Ru2TaW in Pmmm, no. 47 / DFT-PBE / computed energy band gap: 0.00 eV
B3Ta3N8 in Pm / DFT (LDA) / computed energy band gap: 0.76 eV
PbS4SiZn in R3m, no. 160 / optB88-vdW / computed energy band gap: 0.00 eV
Al3BIn2N6 in P3m1, no. 156 / DFT-r2SCAN / computed energy band gap: 0.48 eV
spinel N4Si3 / vdW-DF-cx / computed energy band gap: 3.32 eV [experiment: band gap = 5.05 eV]
Li2TaSbO6 in R3, at 12 GPa / GW (G0W0@PBE) / computed energy band gap: 5.12 eV
NbO4Ti in Cmmm, no. 65, -2.25% uniaxial strain along [100] / DFT-PBEsol / computed energy band gap: 0.00 eV
β-quartz GeO2 / HSE06@PBE / computed energy band gap: 4.86 eV [experiment: GeO2 (rutile, P42/mnm): band gap = 4.68 eV]